Computed values

rhombohedral Al3Co2Ni2 (R-3m, No. 166), +1.2% (0001) biaxial strain / DFT (PBEsol) (remark: doubtful) / shortest distance from Co to its first shell of neighbours 2.450 Å
In4AlSb5 (R3m) / r2SCAN meta-GGA (remark: doubtful: it includes the strain energy of another functional's geometry) / energy of formation -0.2 eV per atom
trigonal Cd5O6Zn (P-3m1, No. 164), +4.5% (0001) biaxial strain / DFT (PBEsol) / lattice constant a 3.415 Å / lattice constant c 15.35 Å / density 7.750 g/cm³ / mean distance to the nearest neighbour 2.339 Å / shortest distance from Zn to its first shell of neighbours 2.247 Å / longest distance from Zn to its first shell of neighbours 2.247 Å
titanium(III) nitride (TiN) / PBE+SOC / volume 10 Å³ per atom [measured: volume 9.49 Å³/atom (diffraction)]
HfZr3O8 (Pmmm), on the lattice of HfTi3O8 / r2SCAN meta-GGA (remark: doubtful) / mean electron mass 0.72 electron masses
cubic CoHfSi (F-43m, No. 216) / DFT-LDA / energy of formation -0.6 eV per atom
monoclinic C7Sn (Cm, No. 8) / PET-MAD-S 1.6 (machine-learned potential) / volume 10 Å³ per atom
orthorhombic ordered Sn0.5Si0.5HfO4 (Cmm2, No. 35) / r2SCAN+rVV10 / energy of formation -3.0 eV per atom